Computed values

With GW (G0W0 from PBE), we obtain for GaInScN₃ (space group P3m1) a theoretical direct band gap of 2.543 eV.

With PET-OMAD-S (machine-learned potential), we obtain for matlockite-type BaFCl (at 6 GPa) a mean atomic volume of 20.5 Å³ per atom. When BaFCl (P4/nmm) at ambient pressure is measured, the volume is 23.25 Å³/atom (diffraction).

With DFT-r2SCAN, we obtain for rock-salt ScAs (space group Fm-3m) an e-ph coupling constant of 0.099 and a mean free path of electrons at 300 K of 31.24 nm.

With PW91, we obtain for ZnSe (space group F-43m) (on the lattice of ZnS) a direction-averaged hole mass m_h (harmonic mean) of 0.254 m₀. When unstrained ZnSe (zincblende, F-43m) is measured, the hole mass is 0.6 m_e.

With GLLB-SC, we obtain for wurtzite ZnTe (at 1.5 GPa) a CBM effective mass of 0.11 m₀. When ZnTe (F-43m) at ambient pressure is measured, the electron mass is 0.124 m_e (conduction band edge).

Calculations on wurtzite ZnO (space group P63mc) (at 6 GPa) with Tersoff (force field) yield a mean atomic volume of 11.4 Å³ per atom. Experiment gives ZnO (P63mc) at ambient pressure a volume of 11.80 Å³/atom (diffraction).

With MS2, we obtain for fluorite CdF₂ (space group Fm-3m) (+2.4% biaxial strain in the (001) plane) a strain-induced change in total energy of 8.360 meV/atom and an average in-plane normal stress (+ tensile, − compressive) of 4.536 GPa.

Calculations on PdSr₂O₃ (space group Immm) with DFT-PBEsol yield a theoretical direct band gap of 0.531 eV.

With DFT-r2SCAN, we obtain for hcp Mg (space group P6₃/mmc) (+3% biaxial strain in the (0001) plane) an electron-phonon resistivity at 300 K of 4.7 μΩ-cm. In experiments on unstrained Mg (hcp, P63/mmc), the resistivity is 4.45 μΩ cm (polycrystal, 293 K).

Calculations on Hf2Pd (space group I4/mmm) (+1% biaxial strain in the (001) plane, other dimensions held) with DFT-r2SCAN yield a lowest ω_opt(Γ) (< 0 if imaginary) of 106.6 cm^-1.

Calculations on ordered Ta₀.₅Nb₀.₅ (space group P4/nmm) (on the lattice of TaMo) with DFT-PBEsol yield a N(E) within ~0.2 eV of E_F of 1.237 states/eV per atom, a ⟨v_F⟩ of 5.506 10⁵ m/s, an isotropically averaged Drude plasma energy of 9.027 eV, an intraband plasma energy for polarisation parallel to the basal plane of 8.976 eV, a c-axis Drude plasma frequency of 9.129 eV and a directionally averaged resistivity–mean free path product of 4.151 10⁻¹⁶ Ω m².

With PET-OMAD-S (machine-learned potential), we obtain for galena (PbS) (space group Fm-3m) a mean atomic volume of 25.7 Å³ per atom. Experiment gives PbS (Fm-3m) a volume of 25.91 Å³/atom (150 K, diffraction).

With DFT-PBEsol, we obtain for VZr₂CN₂ (space group P3m1) a bulk modulus K of 266 GPa.

Calculations on B2 MgAu (space group Pm-3m) with DFT-PBEsol yield an electron-phonon resistivity at 300 K of 5.7 μΩ-cm.

With DFT-PBEsol, we obtain for VWC₂ (space group P-6m2) a N(E) within ~0.2 eV of E_F of 0.662 states/eV per atom, a ⟨v_F⟩ of 2.708 10⁵ m/s, a G_H of 209.5 GPa, an E_Hill of 523.7 GPa, a C11 of 600.4 GPa and a C12 of 219.0 GPa.

With PET-OMAD-S (machine-learned potential), we obtain for NbZr2CN2 (space group P3m1) (remark: without LO-TO splitting) a highest Γ-point phonon frequency of 619 cm^-1.